{"formula": "SnGeSi", "sg": "Imm2, no. 44", "xc": "DFT-PBEsol", "energy of formation [eV per atom]": 0.09}
{"formula": "ordered PtS0.4Se1.6", "sg": "P-3m1, no. 164", "xc": "optB86b-vdW", "remark": "doubtful: it includes the strain energy of another functional's geometry", "energy of formation [eV per atom]": -0.39}
{"formula": "In2O3", "sg": "C2/m", "experiment": "In2O3 (Ia-3): formation enthalpy -925.8 kJ/mol (298 K, Kubaschewski thermochemical tables)", "xc": "DFT-PBE", "energy of formation [eV per atom]": -1.47}
{"formula": "Ba2ZrTiO6", "sg": "P4/mmm, no. 123", "xc": "DFT-PBE", "remark": "doubtful: it includes the strain energy of another functional's geometry", "energy of formation [eV per atom]": -3.15}
{"formula": "ordered InSe0.5S0.5", "sg": "R3m, no. 160", "case": "free-standing 2D crystal, layer number N = 1", "xc": "MACE-MPA-0+D3(BJ) (machine-learned potential)", "energy of formation [eV per atom]": -0.49}
{"formula": "IrPtAu2", "sg": "P-6m2, no. 187", "xc": "SevenNet-0 (machine-learned potential)", "energy of formation [eV per atom]": 0.22}
{"formula": "TaNbO5", "sg": "C2/m, no. 12", "xc": "DFT-PBEsol", "energy of formation [eV per atom]": -2.82}
{"formula": "Hf2TiC3", "sg": "P2/m", "xc": "SevenNet-l3i5 (machine-learned potential)", "energy of formation [eV per atom]": -0.92}
{"formula": "Ti4MoWNi2Si8", "sg": "Cm, no. 8", "xc": "DFT-PBEsol", "energy of formation [eV per atom]": -0.52}
{"formula": "Zr5AsSb3", "sg": "P6_3/mcm, no. 193", "xc": "DFT (LDA)", "energy of formation [eV per atom]": -0.95}
{"formula": "L1₁-ordered PtCu", "xc": "AM05", "remark": "doubtful: it includes the strain energy of another functional's geometry", "energy of formation [eV per atom]": -0.13}
{"formula": "InGaS2", "sg": "P-3m1", "case": "sheet, 1 layer", "xc": "DFT (LDA)", "remark": "doubtful: it includes the strain energy of another functional's geometry", "energy of formation [eV per atom]": -0.59}
{"formula": "ordered Ga0.4Al0.6", "sg": "C2/m, no. 12", "xc": "DFT-PBEsol", "remark": "doubtful: it includes the strain energy of another functional's geometry", "energy of formation [eV per atom]": 0.02}
{"formula": "ScTaO4", "sg": "C2/c, no. 15", "xc": "DFT (LDA)", "energy of formation [eV per atom]": -3.76}
{"formula": "Ta2TiVSi8", "sg": "Cm, no. 8", "xc": "DFT-PBEsol", "energy of formation [eV per atom]": -0.44}
{"formula": "Hf2TaS5Se", "sg": "Cm, no. 8", "xc": "DFT-r2SCAN", "remark": "doubtful: it includes the strain energy of another functional's geometry", "energy of formation [eV per atom]": -1.52}